FeCo2Ni4Au (Pmm2), -2% biaxial strain in the (100) plane; PBE; density of states within about 0.2 eV of the Fermi level: 0.993 states/eV per atom; spin polarisation near the Fermi level: -68.32 %; largest spin moment on one atom: 2.636 μB
W5Mo2N7 (P-6m2); r2SCAN; density of states within about 0.4 eV of the Fermi level: 0.515 states/eV per atom
InOBr (Fddd); PBEsol; calculated band gap: 0.0 eV
ZrTi3Si8 (C222), +2% uniaxial strain along [100], other dimensions held; PBEsol; density of states within about 0.4 eV of the Fermi level: 0.351 states/eV per atom; energy relative to the unstrained cell: 5.163 meV/atom; uniaxial stress, positive in tension: 5.985 GPa
defect chalcopyrite zinc gallium selenide, +1% biaxial strain in the (001) plane; r2SCAN; hole mass (harmonic mean over directions): 0.352 m_e; energy relative to the unstrained cell: 0.761 meV/atom; mean in-plane stress, positive in tension: 0.614 GPa
trigonal SnPb5Si2 (P3m1, #156), at 3 GPa; PBE; volume: 34 Å³/atom
orthorhombic LiAuS (Fddd, #70); MACE-MPA-0 (machine-learned potential); volume: 20 Å³/atom; vs experiment: volume 18.69 Å³/atom (153 K, diffraction)
rhombohedral MgCdSnGeO6 (R3, #146); r2SCAN; calculated band gap: 2.3 eV
rhombohedral InGaO3 (R3c, #161), +1.6% biaxial strain in the (11-20) plane; PBEsol; calculated band gap: 1.5 eV; vs experiment: unstrained InGaO3 (β-Ga2O3 type, C2/m): band gap 3.3 eV (approximate)
NaCl-type tin selenide; PBE; bulk modulus: 49 GPa; vs experiment: SnSe (Pnma): bulk modulus 31 GPa (isothermal)
trigonal Cd4Zn2S3Se3 (P3m1, #156), +3% shear strain between [11-20] and [0001]; PBEsol; mean distance to the nearest neighbour: 2.481 Å; shortest distance from Cd to its first shell of neighbours: 2.510 Å; longest distance from Cd to its first shell of neighbours: 2.637 Å
tetragonal Ru2Pd3Si10 (I4/mmm, #139); PET-OMat-S (machine-learned potential); elastic constant C44: 11.33 GPa; Poisson's ratio (Hill average): 0.459; longitudinal speed of sound in a polycrystal: 5.247 km/s; transverse speed of sound in a polycrystal: 1.439 km/s; elastic Debye temperature: 194.8 K